[LDA] Zn₃CdSe₂Te₂ in Pm (remark: doubtful: it includes the strain energy of another functional's geometry): ΔEf = -0.49 eV atom⁻¹
[SevenNet-0 (machine-learned potential)] Ni4N in R-3m: ΔEf = 0.20 eV atom⁻¹
[PBE] FeMg₃Ca₃P₄ in P6₃mc: ΔEf = -0.74 eV atom⁻¹
[MACE-MPA-0 (machine-learned potential)] NaMgBO3 in C2/c: ΔEf = -2.55 eV atom⁻¹
[r2SCAN] Co₂Hf in Fd3̄m (remark: doubtful: it includes the strain energy of another functional's geometry): ΔEf = -0.28 eV atom⁻¹; vs measured: formation enthalpy = -118.2 kJ/mol (298 K, direct synthesis calorimetry)
[SevenNet-l3i5 (machine-learned potential)] KSrZrNbO6 in F-43m: ΔEf = -2.84 eV atom⁻¹
[LDA] Cr₂WMoSr₄O₁₂ in I4/mmm (remark: not the ground state): ΔEf = -2.88 eV atom⁻¹
[PBE] delta2-molybdenum mononitride: ΔEf = -0.42 eV atom⁻¹; vs measured: MoN (phase not stated): formation enthalpy = -70 kJ/mol
[RPBE] Hf2TiN2 in R3m (remark: doubtful: it includes the strain energy of another functional's geometry): ΔEf = -1.31 eV atom⁻¹
[PBE] Cu₃PrC₂ in P6/mmm: ΔEf = 0.60 eV atom⁻¹
[revTPSS] Sn₂HfSiO₈ in Cmmm: ΔEf = -2.32 eV atom⁻¹
[PET-OMat-S (machine-learned potential)] Hg₂TeS in R3̄m: ΔEf = 0.05 eV atom⁻¹
[r²SCAN+rVV10] wurtzite boron monophosphide: ΔEf = -0.49 eV atom⁻¹; vs measured: BP (phase not stated): formation enthalpy = -0.598 eV/atom (298 K, crystalline, fluorine bomb calorimetry)
[PBE+D3(BJ)] Sn2GeSi in Pmm2: ΔEf = 0.12 eV atom⁻¹
[revTPSS] NiPdGeSi in Pmn2₁ (remark: doubtful: it includes the strain energy of another functional's geometry): ΔEf = -0.47 eV atom⁻¹
[SCAN] Nb₂ScKO₆ in P4/mmm (remark: doubtful: it includes the strain energy of another functional's geometry): ΔEf = -2.64 eV atom⁻¹
[PBEsol+D3(BJ)] GaInTe₂ in P6̄m2 (remark: doubtful: it includes the strain energy of another functional's geometry): ΔEf = -0.20 eV atom⁻¹
[PBE] FeCrB₂ in Pmc2₁ (remark: doubtful: it includes the strain energy of another functional's geometry): ΔEf = -0.43 eV atom⁻¹
[PBEsol] Cs2PdF6 in Fm-3m: ΔEf = -2.15 eV atom⁻¹
[PBE+D3(BJ)] In3GaO6 in R3: ΔEf = -1.69 eV atom⁻¹
[PBE+D3(BJ)] Bi₃Cd₂Ba₃ in P4̄m2 (remark: doubtful: it includes the strain energy of another functional's geometry): ΔEf = -0.47 eV atom⁻¹
[PBEsol] ReWS₂Te₂ in P6̄m2 (remark: doubtful: it includes the strain energy of another functional's geometry): ΔEf = -0.29 eV atom⁻¹
[PET-OMat-S (machine-learned potential)] Nb6TlIn in Pm-3: ΔEf = 0.11 eV atom⁻¹
[MACE-MPA-0 (machine-learned potential)] pyrochlore AgTaO₃: ΔEf = -2.14 eV atom⁻¹